Calculated properties

[PET-OMAD-S (machine-learned potential)] ordered Cd0.625Hg0.375Te in Pm, (010) plane strained biaxially by +1.5%: V/N = 34.9 Å^3/atom
[optB88-vdW] zinc-blende InSb in F-43m: V/N = 36.2 Å^3/atom; vs observed: volume 34.12 Å³/atom (diffraction)
[LDA] CdAl2SnO6 in P-6m2: V/N = 11.9 Å^3/atom
[PBEsol+D3(BJ)] Sb2STe2 in R3m, at a pressure of 6 GPa: V/N = 24.7 Å^3/atom
[CHGNet 0.3.0 (machine-learned potential)] Pt8SiGe3 in P-6m2, at 2.5 GPa: V/N = 15.6 Å^3/atom
[GGA-PBE] Ti3Pt3Ge2Si in C222: V/N = 17.6 Å^3/atom
[GGA-PBEsol] Mg2CrWO8 in Amm2: V/N = 12.7 Å^3/atom
[GGA-PBE] SnHf5N8 in F-43m: V/N = 13.4 Å^3/atom
[PET-MAD-S 1.6 (machine-learned potential)] Bi2Sb2SeTe5 in Pm: V/N = 34.2 Å^3/atom
[PET-MAD-S 1.6 (machine-learned potential)] TlVC2 in R3m: V/N = 14.6 Å^3/atom
[LDA] Y3ScO6 in R3, (10-10) plane strained biaxially by +1%: V/N = 13.3 Å^3/atom
[GGA-PBE] ordered In0.25Sc0.75N in Pmm2, (001) plane strained biaxially by +2%: V/N = 14.2 Å^3/atom
[GFN1-xTB (tight binding)] α-Ti in P63/mmc, (0001) plane strained biaxially by +1%: V/N = 18.4 Å^3/atom; vs observed: unstrained Ti (P63/mmc): volume 17.64 Å³/atom (diffraction)
[RPBE] Mg2ZnCdO4 in P-4m2, -2% [110] uniaxial strain: V/N = 13.7 Å^3/atom
[GGA-PBE] W5HfSi9 in Fmm2: V/N = 14.4 Å^3/atom
[LDA] Cu in Fd-3m (remark: doubtful): V/N = 11.6 Å^3/atom; vs observed: Cu (Fm-3m): volume 11.81 Å³/atom (diffraction)